DFT results

## Th2O2NH [P-4m2]
DFT (r2SCAN) results
theoretical density: 9.65 g/cm^3
decomposition energy (negative if stable): -36 meV atom⁻¹
cohesive energy: 6.90 eV per atom

## Y6PtI10 [P-1, no. 2]
r²SCAN+rVV10 results
computed VBM–CBM gap: 0.8 eV

## ScP3O9 [P-6c2, no. 188]
r²SCAN0 results
computed VBM–CBM gap: 8.4 eV

## Cu4Sc5O10 [C2/m, no. 12]
DFT (PBE) results
formation enthalpy: -2.4 eV per atom

## HeAlF3 [Pm-3m, no. 221]
r²SCAN+rVV10 results
formation enthalpy: -3.1 eV per atom

## Ba2HfP2S [P-3m1, no. 164]
r²SCAN+rVV10 results
shear elastic modulus: 40.8 GPa
Young's modulus E: 102 GPa

## NaLiSrFeN2 [P-4n2, no. 118]
DFT (r2SCAN) results
computed VBM–CBM gap: 0.0 eV

## Eu2RhPd [Amm2, no. 38]
the free ion's multiplets results
effective magnetic moment of the free f ion at room temperature: 3.1 μB

## LiCuFe2S4 [P-1, no. 2], ion: Li, by: vacancy
the learned potential PET-OMat (on structures that it relaxed and DFT didn't) results
E_m for Li vacancy migration (ML potential): 0.42 eV

## RbNaCu2O4 [P2_1/m, no. 11]
Slack's formula on r²SCAN+rVV10's elastic constants results
phonon thermal conductivity at room temperature (Slack model): 0.6 W/m·K

## Ru2AlSi [Fm-3m, no. 225]
DFT (PBE) results
bulk modulus: 234 GPa

## CsAuI2Cl [I4/mmm]
DFT (r2SCAN) results
theoretical density: 5.29 g/cm^3
decomposition energy (negative if stable): 3 meV atom⁻¹

## CeAcF6 [P21/m]
r²SCAN+rVV10 results
computed smallest direct gap: 1.02 eV

## FeSbO4 [Pnc2, no. 30]
a study of an altermagnet's splitting in HSE06 (with r²SCAN+rVV10's k-mesh correction) results
remark: from a coarse k-mesh
HSE06-calculated average altermagnetic (AM) splitting of opposite-spin bands: 0.048 eV

## K2Pd3S4 [Fddd, no. 70]
hybrid DFT (HSE06) results
computed smallest direct gap: 2.27 eV

## MgSO3 [R-3, no. 148]
vdW-DF3-opt2 results
net spin moment: 0.0 μB per atom

## TaSbIF7 [P21]
r²SCAN+rVV10 results
net spin moment: 0.0 μB per atom

## LaSmAl [Pnma, no. 62]
the free ion's multiplets results
effective magnetic moment of the free f ion at room temperature: 1.6 μB

## ZnMnCrO4 [C2221]
DFT (r2SCAN) results
computed smallest direct gap: 1.14 eV

## BaCuScSe3 [P2_1/m, no. 11]
HSEsol results
computed smallest direct gap: 1.18 eV
theoretical density: 5.50 g/cm^3
decomposition energy (negative if stable): 19 meV atom⁻¹

## CaCeMoO6 [P-1, no. 2], no spin
r²SCAN+U results
computed smallest direct gap: 2.10 eV

## LiCoPdF6 [P4_2nm, no. 102]
DFT (r2SCAN) results
computed VBM–CBM gap: 0.3 eV

## TaCr2 [Fd-3m]
DFT (PBE) results
formation enthalpy: -0.1 eV per atom
expt.: formation enthalpy -26.99 kJ/mol (298 K, heat capacity combined with earlier thermochemical measurements)

## BiBO3 [Pna2_1, no. 33]
DFT (r2SCAN) results
theoretical density: 7.15 g/cm^3
decomposition energy (negative if stable): 40 meV atom⁻¹
cohesive energy: 5.34 eV per atom